First-principles data

compound, space group, case, theory, remark, result, lab value
zinc-blende BP, F-43m, "(110) surface, 6.4 Å film", HSE06, -, ionization energy 6.26 eV, -
Al3InGa2As6, P1, -, r2SCAN, -, volume 23.7 Å³ per atom, -
BaAgO2, -, "(001) thin film, approximately 9 Å thick, indexed in the unit cell of the ordered structure", PBE, -, ionization energy 4.21 eV, -
CoNi2PdSi8, Pmm2, -, LDA, -, density of states within about 0.4 eV of the Fermi level 0.229 states/eV per atom, -
MgZnGaAl3O8, R3m, -, PBEsol, -, energy of mixing from Zn2GaAl3O8 and Mg2GaAl3O8 in the R-3m structure -1.680 meV/atom, -
RbLaO2, R-3m, -, HSE06@PBE, -, calculated band gap 5.01 eV, -
HfTiO4 (hafnium titanate), P2_12_12, "(010) face, t_film = 10.1 Å", PBE+U, -, ionization energy 6.59 eV, -
TiTaSi4 (110) surface, F222, t_film = 6.2 Å, AM05, -, density of states within about 0.2 eV of the Fermi level 0.641 states/eV per atom, -
MoRh, R-3m, "Ni_Rh, in-plane biaxial strain of -1%, (0001) orientation (pseudocubic {111}), 1-in-16 substitution", PBEsol, -, density of states within about 0.4 eV of the Fermi level 0.960 states/eV per atom, -
MgZnF4, Cmmm, -, PET-MAD-S 1.6+D3(BJ) (machine-learned potential), -, volume 11.1 Å³ per atom, -
MgZnSe2 (11-20) surface, P3m1, t_film = 6.2 Å, HSE06@PBE, -, ionization energy 6.57 eV, -
MoRuP, P31m, "neutral V_P (9-fold site), supercell size: 27 atoms, reference: pure elements", PET-OMat-S (machine-learned potential), -, formation energy 3.87 eV, -
TiSnSe4, -, 2D sheet, PBE, -, formation energy -0.67 eV per atom, -
SnGeSeTe (010) surface, R3m, t_film = 8.4 Å, r2SCAN, doubtful: it includes the strain energy of another functional's geometry, surface energy 0.20 J/m², -
InGaP2, P3m1, -, PBEsol, -, calculated band gap 0.61 eV, InGaP2 (phase not stated): band gap = 1.8 eV
MgCdZnO3, P21/m, "(100) surface, 5.5 Å film", r2SCAN, -, surface energy 1.93 J/m², -
B20 nickel monosilicide (001) surface, -, t_film = 4.5 Å, PBE, "doubtful: the average over energy may be far from the value at the Fermi level itself, and can even change the other way", density of states within about 0.2 eV of the Fermi level 0.333 states/eV per atom, -
InBP2, R3m, -, PBE, -, volume 18.6 Å³ per atom, -
Ga4AsP3, P-43m, -, MACE-MPA-0 (machine-learned potential), -, volume 21.5 Å³ per atom, -
AuAg3, -, "(0001) thin film, ~9 Å thick, outermost Ag replaced by Pt", WC, doubtful, density of states within about 0.2 eV of the Fermi level 0.416 states/eV per atom, -
MoRe3S4Te4, R3m, "neutral S vacancy (next to 3 Re), 24-atom cell", r2SCAN, -, density of states within about 0.4 eV of the Fermi level 0.369 states/eV per atom, -
ScInAlGaO6, R3, -, PBEsol, -, volume 10.6 Å³ per atom, -
Ga3SbS4, I4/mmm, "neutral V_S (next to 5 Ga and 1 Sb), 32 atoms/cell", PBE, -, density of states within about 0.4 eV of the Fermi level 0.253 states/eV per atom, -
MgO2 (magnesium peroxide), R-3m, -, HSE06@PBE, -, calculated band gap 4.70 eV, "MgO2 (Pa-3): optical gap = 4.41 eV (nanostructure, UV-Vis absorption)"